Computed values

At the r2SCAN+rVV10 level, I-4 Ni3P(101) on R-3 MgTiO3(0001) (remark: this method failed a lab check: work of separation) shows a W<sub>sep</sub> of 1.19 J/m².
Experiment gives Ga0.75Al0.25N (alloy, P63mc) a band gap of 3.95 eV (film, 106 nm, 300 K, spectroscopic ellipsometry). According to HSE06, monoclinic ordered Ga<sub>0.75</sub>Al<sub>0.25</sub>N [Pm] has a calculated minimum vertical gap between the valence and conduction bands of 3.76 eV and a calculated band gap including spin-orbit coupling of 3.76 eV.
According to r2SCAN+rVV10, Al<sub>5</sub>C<sub>3</sub>N(0001) [P6<sub>3</sub>/mmc]/CdSe(0001)A [P6<sub>3</sub>mc] has a W<sub>sep</sub> of 0.524 J/m², a shortest interatomic distance across the interface of 2.74 Å and an interface dipole potential step ΔV of -0.899 eV.
At the r2SCAN+rVV10 level, Xe(100) [Fm-3m]/Si(100) [Fd-3m] shows a W<sub>sep</sub> of 0.161 J/m², a shortest interatomic distance across the interface of 3.60 Å and an interface dipole potential step ΔV of -0.433 eV.
According to r2SCAN+rVV10 with HSE06 band edges, InP(110) [F-43m] covered by Ti<sub>2</sub>O(01-11) [P-3m1] (remark: this method failed a lab check: a barrier's change between two metals on one substrate) has a Φ<sub>Bn</sub> of 0.285 eV and a Φ<sub>Bp</sub> of 1.10 eV.
According to r2SCAN+rVV10 with HSE06 band edges, MoS<sub>2</sub>(0001) [R3m] covered by Ti<sub>2</sub>AlC(0001) [P6<sub>3</sub>/mmc] (remark: this method failed a lab check: a barrier's change between two metals on one substrate) has a Φ<sub>Bn</sub> of 0.515 eV and a Φ<sub>Bp</sub> of 0.896 eV.
According to r2SCAN+rVV10, Fm-3m KF(100) on F-43m GaAs(100) has a W<sub>sep</sub> of 0.417 J/m², a shortest interatomic distance across the interface of 1.93 Å and an interface dipole potential step ΔV of -1.83 eV.
At the r2SCAN+rVV10 with HSE06 band edges level, MgTa<sub>2</sub>O<sub>6</sub>(101) [P4<sub>2</sub>/mnm] covered by Rh(111) [Fm-3m] (remark: this method failed a lab check: a barrier's change between two metals on one substrate) shows a Φ<sub>Bn</sub> of 1.06 eV and a Φ<sub>Bp</sub> of 3.38 eV.
According to r2SCAN+rVV10, Pnma Ni2Si(001) on Pm-3m K3OI(100) (remark: this method failed a lab check: work of separation) has a W<sub>sep</sub> of 1.99 J/m².
According to r2SCAN+rVV10, K<sub>2</sub>PtS<sub>2</sub>(001) [Immm]/HfZrO<sub>4</sub>(001) [P-1] [baddeleyite (001)] has a W<sub>sep</sub> of 0.568 J/m², a shortest interatomic distance across the interface of 2.58 Å and an interface dipole potential step ΔV of -2.49 eV.
According to r2SCAN+rVV10, Ti(0001) [P6<sub>3</sub>/mmc]/CaCO<sub>3</sub>(0001) [R-3c] (remark: this method failed a lab check: work of separation) has a W<sub>sep</sub> of 1.99 J/m².
At the r2SCAN+rVV10 level, Cmcm YSi(001) on Fm-3m K2Pt(110) (remark: this method failed a lab check: work of separation) shows a W<sub>sep</sub> of 1.31 J/m².
At the r2SCAN+rVV10 level, Fm-3m Pb(110) on Ia-3 La2O3(110) shows a shortest interatomic distance across the interface of 2.24 Å and an interface dipole potential step ΔV of 1.85 eV.
At the r2SCAN+rVV10 with HSE06 band edges level, the AlF<sub>3</sub>(10-14) [R-3c]/Sc<sub>2</sub>Te<sub>3</sub>(001) [Fddd] heterointerface shows a valence band offset E<sub>v</sub>(AlF<sub>3</sub>) − E<sub>v</sub>(Sc<sub>2</sub>Te<sub>3</sub>) of -7.99 eV and a conduction band offset E<sub>c</sub>(AlF<sub>3</sub>) − E<sub>c</sub>(Sc<sub>2</sub>Te<sub>3</sub>) of 2.43 eV.
At the r2SCAN+rVV10 level, Fm-3m NaCl(100) on I4/mmm La2O2Te(102) shows a W<sub>sep</sub> of 0.627 J/m², a shortest interatomic distance across the interface of 2.34 Å and an interface dipole potential step ΔV of 0.190 eV.
According to r2SCAN+rVV10, LiF(100) [Fm-3m]/KYS<sub>2</sub>(10-14) [R-3m] has a W<sub>sep</sub> of 0.442 J/m², a shortest interatomic distance across the interface of 2.40 Å and an interface dipole potential step ΔV of -0.755 eV.